## Ti2Cu3 [C2/m]
DFT-PBEsol results
min. optical phonon freq. at Γ (imag. as negative): 132.6 1/cm

## intermetallic TiWZn₄ [P4/mmm]
hybrid DFT (HSE06) results
remark: without LO-TO splitting
highest-frequency Γ mode without LO–TO splitting: 228 1/cm

## PbSn5S6 [C2/m]
PET-MAD-S 1.6 (machine-learned potential) results
E_form: -0.5 eV per atom

## NaLa2TaO6 [P21/c], +2.25% shear strain between [010] and [100]
DFT (r2SCAN) results
remark: without LO-TO splitting
highest-frequency Γ mode without LO–TO splitting: 738 1/cm

## Ti2CAs [R3m]
DFT-PBEsol results
min. optical phonon freq. at Γ (imag. as negative): 153.1 1/cm
phonon resistivity ρ_ph perpendicular to c at room temperature: 27.57 uOhm cm
e-ph resistivity at room temperature (I ∥ c): 20.89 uOhm cm
λ_e-ph: 0.512
mean free path l_e of conduction electrons at room temperature: 4.330 nm

## MgAu2ZnAl [P3m1]
DFT-PBEsol results
volume: 18 Å3/atom

## Ti₄C₂SnP [P6̄m2]
r2SCAN-L results
volume: 14 Å3/atom

## akimotoite (magnesium metasilicate), uniaxial strain ε = +0.75% along [11̄00]
DFT-PBEsol results
strain energy per atom: 0.554 meV per atom
uniaxial stress (+ tensile, − compressive): 2.671 GPa

## CrB-type yttrium monosilicide, uniaxial strain ε = -3% along [010]
optPBE-vdW results
volume: 21 Å3/atom

## MgHgTeSe [Cm]
hybrid DFT (HSE06) results
volume: 31 Å3/atom

## In₄P₃As [P3m1]
DFT (r2SCAN) results
E_form: -0.4 eV per atom

## Ba₂IrPdO₆ (barium iridium palladium oxide) [Fm3̄m], at the lattice parameters of Ba₂IrNiO₆
PBEsol+U results
calculated bandgap: 0.0 eV

## Sc₃InN₄ (scandium indium nitride) [Pm3̄m]
DFT-PBEsol results
remark: without LO-TO splitting
highest-frequency Γ mode without LO–TO splitting: 531 1/cm

## TeO2 [Fdd2]
DFT-PBEsol results
calculated bandgap: 3.4 eV
experimental value: TeO2 (P41212): band gap = 3.58 eV (powder, 295 K, diffuse reflectance)

## K₂AgIrCl₆ (potassium silver iridium chloride) [P3̄m1]
SCAN results
m_e*: 1.26 m0

## intermetallic Mg₄LiAg₂ [R3̄m]
SevenNet-0 (machine-learned potential) results
incompressibility: 38 GPa